Computed values

Compound  Space group  System  Method  Remark  Result  measured
V<sub>2</sub>RuFe  #123  -  LDA  -  net spin moment 0.28 μB/atom  -
GeO  #129  -  r2SCAN+rVV10  -  cell volume per atom 13.6 Å3/atom  -
Heusler NbRu<sub>2</sub>Al  -  -  r²SCAN  -  cell volume per atom 14.6 Å3/atom  volume 14.43 Å³/atom (diffraction)
perovskite CdSnO<sub>3</sub>  -  -  MACE-MPA-0 (machine-learned potential)  -  cell volume per atom 12.5 Å3/atom  -
Hg<sub>2</sub>PBr  #166  -  PBE+D3(BJ)  -  electronic density of states near the Fermi level (within about 0.2 eV) 0.323 states/eV per atom; mean carrier speed at the Fermi energy 6.412 10⁵ m/s  -
B<sub>3</sub>Al<sub>3</sub>N<sub>5</sub>P  #156  -  PET-MAD-S 1.6 (machine-learned potential)  without LO-TO splitting  highest phonon wavenumber at q = 0 (without LO–TO splitting) 1192 1/cm  -
ordered Ta<sub>0.25</sub>Nb<sub>0.75</sub>Se<sub>2</sub>  #10  -  SevenNet-l3i5 (machine-learned potential)  -  cell volume per atom 22.5 Å3/atom  -
Pb<sub>8</sub>S<sub>2</sub>Se<sub>5</sub>Te  #6  -  LDA  doubtful: the gap is so narrow that the bands may be crossed or inverted  computed direct band gap 0.129 eV  -
Cs<sub>2</sub>TlBiBr<sub>6</sub>  #225  -0.75% biaxial strain in the (001) plane  PBEsol  -  computed direct band gap 1.583 eV  -
ordered InP<sub>0.375</sub>As<sub>0.625</sub>  #6  Pm order with 50% unlike pairs  GFN1-xTB (tight binding)  -  energy relative to the Pm ordering with 46% unlike pairs -1.358 meV per atom  -
Gd2SiMoO8  I-4  -0.75% biaxial strain in the (001) plane  CHGNet 0.3.0 (machine-learned potential)  -  strain energy 1.010 meV per atom; mean in-plane normal stress in the tension-positive convention -1.746 GPa  -
rutile TiO<sub>2</sub>  #136  -  HSE06  -  computed direct band gap 3.385 eV  smallest direct gap 3.2 eV (rutile)
MnFe<sub>3</sub>Ni<sub>12</sub>  #123  -  SevenNet-0 (machine-learned potential)  -  compression modulus 176 GPa  -
Sc<sub>2</sub>InAlO<sub>6</sub>  #146  -  MACE-MPA-0 (machine-learned potential)  without LO-TO splitting  highest phonon wavenumber at q = 0 (without LO–TO splitting) 631 1/cm  -
ordered Zr<sub>0.25</sub>Ti<sub>0.75</sub>O<sub>2</sub>  #21  -  PBEsol  -  computed energy gap 2.24 eV  -
BiI  #216  -  PW91  doubtful: it includes the strain energy of another functional's geometry  relative energy E<sub>rel</sub> vs. the C2/m (form 1) polymorph 825.4 meV per atom  -